| Crystal | Space group | experiment | Method | Remark | Result |
|---|---|---|---|---|---|
| PtRhF$_{6}$ | P-1 | - | r2SCAN meta-GGA | - | phonon cut-off frequency ν$_{max}$ 583 cm-1; centroid of the phonon DOS 301 cm-1; Debye temperature from the mean lattice vibrational frequency 578 K; largest frequency gap in the phonon band structure 7 cm-1; zero-point energy 56.1 meV atom⁻¹; gravimetric heat capacity at constant volume (298 K) 0.396 J/(g K) |
| ZnPtTeO$_{6}$ | P-31c | - | r2SCAN meta-GGA | - | phonon cut-off frequency ν$_{max}$ 692 cm-1; centroid of the phonon DOS 393 cm-1; Debye temperature from the mean lattice vibrational frequency 755 K; largest frequency gap in the phonon band structure 113 cm-1; zero-point energy 73.1 meV atom⁻¹; gravimetric heat capacity at constant volume (298 K) 0.337 J/(g K) |
| BaAuF$_{6}$ | P-1 | - | r2SCAN meta-GGA | - | phonon cut-off frequency ν$_{max}$ 614 cm-1; highest Γ-point LO phonon wavenumber 612 cm-1; centroid of the phonon DOS 243 cm-1; Debye temperature from the mean lattice vibrational frequency 466 K; largest frequency gap in the phonon band structure 88 cm-1; zero-point energy 45.2 meV atom⁻¹ |
| B1 PbSe | - | zone-centre LO phonon 133 cm⁻¹ (NaCl type, 300 K), Debye temperature 141 K (rock-salt) | r²SCAN+rVV10 | - | phonon cut-off frequency ν$_{max}$ 156 cm-1; highest Γ-point LO phonon wavenumber 148 cm-1; centroid of the phonon DOS 82 cm-1; Debye temperature from the mean lattice vibrational frequency 158 K; largest frequency gap in the phonon band structure 0 cm-1; zero-point energy 15.3 meV atom⁻¹ |
| K$_{2}$NiF$_{6}$ | Fm-3m | - | r²SCAN+U | - | phonon cut-off frequency ν$_{max}$ 688 cm-1; highest Γ-point LO phonon wavenumber 688 cm-1; centroid of the phonon DOS 283 cm-1; Debye temperature from the mean lattice vibrational frequency 543 K; largest frequency gap in the phonon band structure 165 cm-1; zero-point energy 52.6 meV atom⁻¹ |
| Ba$_{3}$LuRu$_{2}$O$_{9}$ | P6$_{3}$/mmc | - | r2SCAN meta-GGA | - | phonon cut-off frequency ν$_{max}$ 785 cm-1; centroid of the phonon DOS 295 cm-1; Debye temperature from the mean lattice vibrational frequency 566 K; largest frequency gap in the phonon band structure 57 cm-1; zero-point energy 54.9 meV atom⁻¹; gravimetric heat capacity at constant volume (298 K) 0.328 J/(g K) |
| YAg$_{3}$Sc$_{2}$Se$_{6}$ | C2/m | - | r2SCAN meta-GGA | - | phonon cut-off frequency ν$_{max}$ 266 cm-1; highest Γ-point LO phonon wavenumber 266 cm-1; centroid of the phonon DOS 116 cm-1; Debye temperature from the mean lattice vibrational frequency 223 K; largest frequency gap in the phonon band structure 0 cm-1; zero-point energy 21.6 meV atom⁻¹ |
| C$_{2}$H$_{10}$Li$_{2}$N$_{2}$O$_{8}$S$_{2}$ | C2/c | - | r²SCAN+rVV10 | - | phonon cut-off frequency ν$_{max}$ 3293 cm-1; highest Γ-point LO phonon wavenumber 3290 cm-1; centroid of the phonon DOS 1041 cm-1; Debye temperature from the mean lattice vibrational frequency 1996 K; largest frequency gap in the phonon band structure 1349 cm-1; zero-point energy 193.5 meV atom⁻¹ |
| Ta$_{2}$Ru$_{3}$Sn$_{2}$ | R3m | - | r2SCAN meta-GGA | - | phonon cut-off frequency ν$_{max}$ 279 cm-1; highest Γ-point LO phonon wavenumber 279 cm-1; centroid of the phonon DOS 168 cm-1; Debye temperature from the mean lattice vibrational frequency 322 K; largest frequency gap in the phonon band structure 0 cm-1; zero-point energy 31.2 meV atom⁻¹ |
| RhSbO$_{4}$ | P2$_{1}$/c | - | r2SCAN meta-GGA | - | phonon cut-off frequency ν$_{max}$ 780 cm-1; centroid of the phonon DOS 409 cm-1; Debye temperature from the mean lattice vibrational frequency 785 K; largest frequency gap in the phonon band structure 147 cm-1; zero-point energy 76.1 meV atom⁻¹; gravimetric heat capacity at constant volume (298 K) 0.370 J/(g K) |
| CsTeF$_{5}$ | Pnma | - | r2SCAN meta-GGA | - | phonon cut-off frequency ν$_{max}$ 619 cm-1; highest Γ-point LO phonon wavenumber 619 cm-1; centroid of the phonon DOS 228 cm-1; Debye temperature from the mean lattice vibrational frequency 437 K; largest frequency gap in the phonon band structure 82 cm-1; zero-point energy 42.3 meV atom⁻¹ |
| Sr2ErRuO6 | P21/c | - | r2SCAN meta-GGA | - | phonon cut-off frequency ν$_{max}$ 771 cm-1; centroid of the phonon DOS 305 cm-1; Debye temperature from the mean lattice vibrational frequency 585 K; largest frequency gap in the phonon band structure 107 cm-1; zero-point energy 56.8 meV atom⁻¹; gravimetric heat capacity at constant volume (298 K) 0.376 J/(g K) |
| LaBi$_{3}$S$_{6}$ | P2$_{1}$/m | - | r²SCAN+rVV10 | - | phonon cut-off frequency ν$_{max}$ 306 cm-1; highest Γ-point LO phonon wavenumber 305 cm-1; centroid of the phonon DOS 157 cm-1; Debye temperature from the mean lattice vibrational frequency 302 K; largest frequency gap in the phonon band structure 0 cm-1; zero-point energy 29.3 meV atom⁻¹ |
| AgHfO(PO$_{4}$) | C2/c | - | r2SCAN meta-GGA | - | phonon cut-off frequency ν$_{max}$ 1131 cm-1; highest Γ-point LO phonon wavenumber 1120 cm-1; centroid of the phonon DOS 412 cm-1; Debye temperature from the mean lattice vibrational frequency 789 K; largest frequency gap in the phonon band structure 206 cm-1; zero-point energy 76.5 meV atom⁻¹ |
| Ba$_{3}$CoScO$_{6}$ | R-3c | - | r²SCAN+U | - | phonon cut-off frequency ν$_{max}$ 591 cm-1; highest Γ-point LO phonon wavenumber 591 cm-1; centroid of the phonon DOS 295 cm-1; Debye temperature from the mean lattice vibrational frequency 565 K; largest frequency gap in the phonon band structure 0 cm-1; zero-point energy 54.8 meV atom⁻¹ |
| γ-TiCu | P4/nmm | Cu0.5Ti0.5 (alloy, amorphous): Debye temperature 326 K (calorimetric, melt-spun ribbon, from low-temperature T^3 term, pulse calorimetry) | r2SCAN meta-GGA | - | phonon cut-off frequency ν$_{max}$ 318 cm-1; centroid of the phonon DOS 193 cm-1; Debye temperature from the mean lattice vibrational frequency 371 K; largest frequency gap in the phonon band structure 0 cm-1; zero-point energy 35.9 meV atom⁻¹; gravimetric heat capacity at constant volume (298 K) 0.414 J/(g K) |
| Ca$_{2}$CuZn$_{2}$As$_{3}$ | P6$_{3}$/mmc | - | r2SCAN meta-GGA | - | phonon cut-off frequency ν$_{max}$ 252 cm-1; centroid of the phonon DOS 152 cm-1; Debye temperature from the mean lattice vibrational frequency 292 K; largest frequency gap in the phonon band structure 0 cm-1; zero-point energy 28.3 meV atom⁻¹; gravimetric heat capacity at constant volume (298 K) 0.380 J/(g K) |
| Mg$_{2}$FeAsO$_{6}$ | R3 | - | r²SCAN+U | - | phonon cut-off frequency ν$_{max}$ 743 cm-1; highest Γ-point LO phonon wavenumber 736 cm-1; centroid of the phonon DOS 409 cm-1; Debye temperature from the mean lattice vibrational frequency 785 K; largest frequency gap in the phonon band structure 52 cm-1; zero-point energy 76.1 meV atom⁻¹ |
| GdWO$_{4}$Cl | C2/m | - | r2SCAN meta-GGA | - | phonon cut-off frequency ν$_{max}$ 1005 cm-1; highest Γ-point LO phonon wavenumber 1001 cm-1; centroid of the phonon DOS 325 cm-1; Debye temperature from the mean lattice vibrational frequency 623 K; largest frequency gap in the phonon band structure 378 cm-1; zero-point energy 60.4 meV atom⁻¹ |
| Y(CN$_{2}$)F | Cmcm | - | r2SCAN meta-GGA | - | phonon cut-off frequency ν$_{max}$ 2241 cm-1; highest Γ-point LO phonon wavenumber 2240 cm-1; centroid of the phonon DOS 510 cm-1; Debye temperature from the mean lattice vibrational frequency 979 K; largest frequency gap in the phonon band structure 708 cm-1; zero-point energy 94.9 meV atom⁻¹ |
| Ba3ZrIr2O9 | P63/mmc | - | r2SCAN meta-GGA | may be too low, without LO-TO splitting | phonon cut-off frequency ν$_{max}$ 787 cm-1 |
| AgMg$_{2}$GaTe$_{4}$ | I-42m | - | r²SCAN+rVV10 | - | phonon cut-off frequency ν$_{max}$ 287 cm-1; highest Γ-point LO phonon wavenumber 287 cm-1; centroid of the phonon DOS 139 cm-1; Debye temperature from the mean lattice vibrational frequency 266 K; largest frequency gap in the phonon band structure 58 cm-1; zero-point energy 25.8 meV atom⁻¹ |
| MgZrO3 | R-3 | - | r2SCAN meta-GGA | - | phonon cut-off frequency ν$_{max}$ 738 cm-1; highest Γ-point LO phonon wavenumber 738 cm-1; centroid of the phonon DOS 367 cm-1; Debye temperature from the mean lattice vibrational frequency 704 K; largest frequency gap in the phonon band structure 0 cm-1; zero-point energy 68.3 meV atom⁻¹ |
| dolomite-type SrMg(CO$_{3}$)$_{2}$ | - | - | r2SCAN meta-GGA | - | phonon cut-off frequency ν$_{max}$ 1579 cm-1; highest Γ-point LO phonon wavenumber 1579 cm-1; centroid of the phonon DOS 556 cm-1; Debye temperature from the mean lattice vibrational frequency 1066 K; largest frequency gap in the phonon band structure 315 cm-1; zero-point energy 103.3 meV atom⁻¹ |
| β-WB | Cmcm | WB (I41/amd): Debye temperature 391 K (calorimetric, low-temperature specific heat) | r2SCAN meta-GGA | - | phonon cut-off frequency ν$_{max}$ 717 cm-1; centroid of the phonon DOS 365 cm-1; Debye temperature from the mean lattice vibrational frequency 700 K; largest frequency gap in the phonon band structure 252 cm-1; zero-point energy 67.8 meV atom⁻¹; gravimetric heat capacity at constant volume (298 K) 0.192 J/(g K) |
| Ga | Cmcm | Ga (Cmce): Debye temperature 320 K (compiled low-temperature limit) | r2SCAN meta-GGA | - | phonon cut-off frequency ν$_{max}$ 190 cm-1; centroid of the phonon DOS 102 cm-1; Debye temperature from the mean lattice vibrational frequency 195 K; largest frequency gap in the phonon band structure 0 cm-1; zero-point energy 18.9 meV atom⁻¹; gravimetric heat capacity at constant volume (298 K) 0.349 J/(g K) |
| InTe | Fm-3m | InTe (I4/mcm): Debye temperature 169 K (single crystal, calorimetric, T^3 term of the specific heat) | r²SCAN+rVV10 | - | phonon cut-off frequency ν$_{max}$ 121 cm-1; centroid of the phonon DOS 82 cm-1; Debye temperature from the mean lattice vibrational frequency 157 K; largest frequency gap in the phonon band structure 0 cm-1; zero-point energy 15.2 meV atom⁻¹; gravimetric heat capacity at constant volume (298 K) 0.203 J/(g K) |
| CaAlH$_{5}$ | P2$_{1}$/c | - | r2SCAN meta-GGA | - | phonon cut-off frequency ν$_{max}$ 1804 cm-1; centroid of the phonon DOS 822 cm-1; Debye temperature from the mean lattice vibrational frequency 1577 K; largest frequency gap in the phonon band structure 74 cm-1; zero-point energy 152.9 meV atom⁻¹; gravimetric heat capacity at constant volume (298 K) 1.03 J/(g K) |
| Ba$_{3}$LaInSe$_{6}$ | R-3c | - | r²SCAN+rVV10 | - | phonon cut-off frequency ν$_{max}$ 203 cm-1; highest Γ-point LO phonon wavenumber 203 cm-1; centroid of the phonon DOS 109 cm-1; Debye temperature from the mean lattice vibrational frequency 209 K; largest frequency gap in the phonon band structure 0 cm-1; zero-point energy 20.3 meV atom⁻¹ |
| BaSb | P-62m | - | r²SCAN+rVV10 | - | phonon cut-off frequency ν$_{max}$ 173 cm-1; centroid of the phonon DOS 87 cm-1; Debye temperature from the mean lattice vibrational frequency 166 K; largest frequency gap in the phonon band structure 13 cm-1; zero-point energy 16.1 meV atom⁻¹; gravimetric heat capacity at constant volume (298 K) 0.189 J/(g K) |
| Ca$_{2}$HoTaO$_{6}$ | P2$_{1}$/c | - | r2SCAN meta-GGA | - | phonon cut-off frequency ν$_{max}$ 794 cm-1; centroid of the phonon DOS 320 cm-1; Debye temperature from the mean lattice vibrational frequency 614 K; largest frequency gap in the phonon band structure 106 cm-1; zero-point energy 59.5 meV atom⁻¹; gravimetric heat capacity at constant volume (298 K) 0.383 J/(g K) |
| tetragonal Mn3Ge | I4/mmm | - | r2SCAN meta-GGA | - | phonon cut-off frequency ν$_{max}$ 296 cm-1; centroid of the phonon DOS 199 cm-1; Debye temperature from the mean lattice vibrational frequency 382 K; largest frequency gap in the phonon band structure 0 cm-1; zero-point energy 37.0 meV atom⁻¹; gravimetric heat capacity at constant volume (298 K) 0.388 J/(g K) |